Compound; Symmetry; Case; Theory; Remark; Result; expt.
NaBiZr2O6; P4/mmm; -; SevenNet-0+D3(BJ) (machine-learned potential); -; "Hill shear modulus 57.42 GPa; VRH-averaged elastic modulus E 154.3 GPa; elastic stiffness constant C11 287.8 GPa; elastic stiffness constant C12 77.43 GPa; elastic stiffness constant C13 108.9 GPa; elastic stiffness constant C33 320.6 GPa"; -
Mn3Ca2Ba2HgO8; #123; -; SevenNet-0 (machine-learned potential); -; "Hill shear modulus 15.98 GPa; VRH-averaged elastic modulus E 42.16 GPa; elastic stiffness constant C11 128.3 GPa; elastic stiffness constant C12 63.30 GPa; elastic stiffness constant C13 14.07 GPa; elastic stiffness constant C33 27.76 GPa"; -
perovskite SnBaO3; -; -; r2SCAN; -; "Hill shear modulus 102.6 GPa; VRH-averaged elastic modulus E 251.9 GPa; elastic stiffness constant C11 289.4 GPa; elastic stiffness constant C12 86.81 GPa; elastic stiffness constant C44 103.4 GPa"; shear modulus = 99.9 GPa (cubic, ceramic), Young's modulus = 244 GPa (ceramic, 298 K, 95% dense)
Sn2Ag3Pd3; #25; -; MACE-MPA-0 (machine-learned potential); -; "Hill shear modulus 21.13 GPa; VRH-averaged elastic modulus E 58.97 GPa"; -
GaIn2P3; #119; using the In2GaAs3 cell parameters; LDA; -; "Hill shear modulus 35.88 GPa; VRH-averaged elastic modulus E 84.62 GPa; elastic stiffness constant C11 96.45 GPa; elastic stiffness constant C12 8.05 GPa; elastic stiffness constant C13 26.68 GPa"; -
WSiC2; #6; -; SevenNet-l3i5 (machine-learned potential); -; "Hill shear modulus 54.16 GPa; VRH-averaged elastic modulus E 151.8 GPa; Poisson's ratio from the Hill-averaged bulk and shear moduli 0.402; speed of sound (longitudinal, polycrystalline) 6.262 km s⁻¹; polycrystalline shear wave velocity 2.539 km s⁻¹; Debye temperature Θ_D from the average sound velocity 377.4 K"; -
RuP2; #58; using the RuAs2 cell parameters; PBE; -; "Hill shear modulus 98.21 GPa; VRH-averaged elastic modulus E 209.6 GPa; Poisson's ratio from the Hill-averaged bulk and shear moduli 0.067; speed of sound (longitudinal, polycrystalline) 6.345 km s⁻¹; polycrystalline shear wave velocity 4.322 km s⁻¹"; -
Ta2S5; #12; -; PBE; -; "Hill shear modulus 13.36 GPa; VRH-averaged elastic modulus E 34.60 GPa; Poisson's ratio from the Hill-averaged bulk and shear moduli 0.295; speed of sound (longitudinal, polycrystalline) 3.395 km s⁻¹; polycrystalline shear wave velocity 1.831 km s⁻¹; Debye temperature Θ_D from the average sound velocity 193.5 K"; -
Co6NbMo; #123; -; SevenNet-l3i5 (machine-learned potential); -; "Hill shear modulus 84.24 GPa; VRH-averaged elastic modulus E 226.1 GPa; elastic stiffness constant C11 317.4 GPa; elastic stiffness constant C12 204.1 GPa; elastic stiffness constant C13 196.4 GPa; elastic stiffness constant C33 315.9 GPa"; -
GaAlN2; P3m1; -; PET-MAD-S 1.6 (machine-learned potential); -; "Hill shear modulus 118.0 GPa; VRH-averaged elastic modulus E 294.5 GPa; elastic stiffness constant C11 368.7 GPa; elastic stiffness constant C12 125.5 GPa; elastic stiffness constant C13 96.01 GPa; elastic stiffness constant C33 381.9 GPa"; -
NaCl; -; -; MACE-MPA-0 (machine-learned potential); -; "Hill shear modulus 13.94 GPa; VRH-averaged elastic modulus E 34.16 GPa; elastic stiffness constant C11 42.82 GPa; elastic stiffness constant C12 9.70 GPa; elastic stiffness constant C44 12.42 GPa; Poisson's ratio from the Hill-averaged bulk and shear moduli 0.226"; shear modulus = 14.7 GPa, Young's modulus = 39.96 GPa, C11 = 48.6 GPa (NaCl type, single crystal), C12 = 12.8 GPa (293 K), C44 = 12.78 GPa (rocksalt, single crystal, 270 K, adiabatic, composite piezoelectric oscillator), Poisson's ratio = 0.25 (cubic, polycrystal, 293 K)
rutile GeO2; #136; -; PBEsol; -; "Hill shear modulus 133.9 GPa; VRH-averaged elastic modulus E 339.1 GPa; elastic stiffness constant C11 302.0 GPa; elastic stiffness constant C12 189.9 GPa; elastic stiffness constant C13 174.7 GPa"; shear modulus = 150.8 GPa (rutile structure, 298 K, isotropic average), Young's modulus = 378 GPa (tetragonal), C11 = 337.2 GPa (single crystal, ultrasonics), C12 = 188.2 GPa (single crystal, ultrasonics), C13 = 187.4 GPa (rutile structure, 298 K)
Ga2InSb3; #156; -; PET-OMAD-S (machine-learned potential); -; "Hill shear modulus 22.90 GPa; VRH-averaged elastic modulus E 58.66 GPa; elastic stiffness constant C11 79.60 GPa; elastic stiffness constant C12 28.66 GPa; elastic stiffness constant C13 24.15 GPa; elastic stiffness constant C33 88.41 GPa"; -
GaInAg2O4; #187; -; MACE-MPA-0 (machine-learned potential); -; "Hill shear modulus 37.04 GPa; VRH-averaged elastic modulus E 100.0 GPa; elastic stiffness constant C11 153.7 GPa; elastic stiffness constant C12 67.84 GPa; elastic stiffness constant C13 70.36 GPa; elastic stiffness constant C33 333.6 GPa"; -
α-WO3; #129; -; PBE; -; "Hill shear modulus 95.56 GPa; VRH-averaged elastic modulus E 240.5 GPa; relative total energy (P6/mmm phase taken as zero) -33.43 meV atom⁻¹; Poisson's ratio from the Hill-averaged bulk and shear moduli 0.258; speed of sound (longitudinal, polycrystalline) 6.587 km s⁻¹"; -
Ga2PdPt; #123; -; PET-OMat-S (machine-learned potential); -; "Hill shear modulus 22.00 GPa; VRH-averaged elastic modulus E 62.74 GPa; elastic stiffness constant C11 153.0 GPa; elastic stiffness constant C12 135.9 GPa; elastic stiffness constant C13 133.3 GPa; elastic stiffness constant C33 159.4 GPa"; -
Zn2HgCdS4; #156; -; PET-OMAD-S (machine-learned potential); -; "Hill shear modulus 22.36 GPa; VRH-averaged elastic modulus E 60.23 GPa; elastic stiffness constant C11 90.75 GPa; elastic stiffness constant C12 49.69 GPa; elastic stiffness constant C13 47.25 GPa; elastic stiffness constant C33 124.8 GPa"; -
Al5InP6; #8; -; GFN1-xTB (tight binding); -; "Hill shear modulus 33.30 GPa; VRH-averaged elastic modulus E 86.03 GPa; Poisson's ratio from the Hill-averaged bulk and shear moduli 0.292; empirical Vickers hardness estimate 5.028 GPa; speed of sound (longitudinal, polycrystalline) 6.483 km s⁻¹; polycrystalline shear wave velocity 3.514 km s⁻¹"; -
Cu3Pt; #221; -; PET-MAD-S 1.6 (machine-learned potential); -; "Hill shear modulus 73.16 GPa; VRH-averaged elastic modulus E 192.3 GPa; elastic stiffness constant C11 232.8 GPa; elastic stiffness constant C12 142.2 GPa; elastic stiffness constant C44 100.9 GPa; Poisson's ratio from the Hill-averaged bulk and shear moduli 0.314"; -
YSc5N6; #10; -; PET-MAD-S 1.6 (machine-learned potential); -; "Hill shear modulus 155.0 GPa; VRH-averaged elastic modulus E 362.7 GPa"; -
Sn2GeSi; #115; -; PBEsol; doubtful; "Hill shear modulus 29.99 GPa; VRH-averaged elastic modulus E 76.52 GPa; elastic stiffness constant C11 101.8 GPa; elastic stiffness constant C12 25.25 GPa; elastic stiffness constant C13 42.73 GPa; elastic stiffness constant C33 86.45 GPa"; -
SnMgN2; #156; -; PBE; doubtful; "Hill shear modulus 56.87 GPa; VRH-averaged elastic modulus E 146.3 GPa; elastic stiffness constant C11 204.6 GPa; elastic stiffness constant C12 86.15 GPa; elastic stiffness constant C13 63.01 GPa; elastic stiffness constant C33 194.1 GPa"; -
WSi3C4; P3m1; -; PET-MAD-S 1.6 (machine-learned potential); doubtful: the cell is unstable against strain in DFT; "Hill shear modulus 134.3 GPa; VRH-averaged elastic modulus E 335.5 GPa; elastic stiffness constant C11 421.8 GPa; elastic stiffness constant C12 125.7 GPa; elastic stiffness constant C13 105.3 GPa; elastic stiffness constant C33 495.2 GPa"; -
B4PAsSb2; #8; -; PET-OMAD-S (machine-learned potential); -; "Hill shear modulus 90.74 GPa; VRH-averaged elastic modulus E 218.3 GPa; Poisson's ratio from the Hill-averaged bulk and shear moduli 0.203; empirical Vickers hardness estimate 13.70 GPa; speed of sound (longitudinal, polycrystalline) 6.684 km s⁻¹; polycrystalline shear wave velocity 4.081 km s⁻¹"; -